Simulation summary

Task: estimate the r2SCAN+rVV10 result for SrCuMnTe3 in P21/m.
Answer: DOS within ~0.4 eV of EF 0.477 states/eV per atom, spin polarization P close to the Fermi level 66.92 % and largest atomic spin magnetic moment 4.327 μB

Q: What does LDA give for a neutral Li vacancy in RbLiBr2 in Immm (40-atom supercell, elemental reference states) (remark: doubtful: it includes the strain energy of another functional's geometry)?
A: The defect formation energy is 4.31 eV.

When undoped ZnGeP2 (I-42d) is measured, the band gap is 2.0 eV (single crystal, absorption edge and electroreflectance).
Q: What does SG4 give for a Ti dopant on a Ge site in chalcopyrite-type zinc germanium phosphide (1 out of 8)?
A: The computed largest Eg near the Fermi energy is 0.700 eV and the computed HOMO-LUMO gap is 0.700 eV.

Q: What does GGA-PBEsol give for neutral Au on the Zn site (site 1 of 3) in La2AuZn4Al3 in P-4m2 (30-atom supercell, elemental reference states)?
A: The defect formation energy is -0.75 eV.

Q: What does WC give for MgYCuP2 (11-20) in P3m1 (thickness t = 12.0 Å)?
A: The ionization potential (IP) is 3.70 eV.

Task: estimate the GGA-PBEsol result for a neutral Ir-on-Ta antisite in TaIrRh in P63/mmc (36-atom cell).
Answer: DOS within ~0.4 eV of EF 0.764 states/eV per atom

Task: estimate the HSE06 result for As substituting for Se (site 4 of 4) in a sheet of Ge6SnSe8 (1 in 16).
Answer: total spin magnetic moment of the cell 1 μB and largest atomic spin magnetic moment 0.160 μB

Q: What does GGA-PBEsol give for the (11-20) surface of Mg7Pd2Ag in P3m1 (4.6 Å film)?
A: The E_vac − EF is 3.57 eV.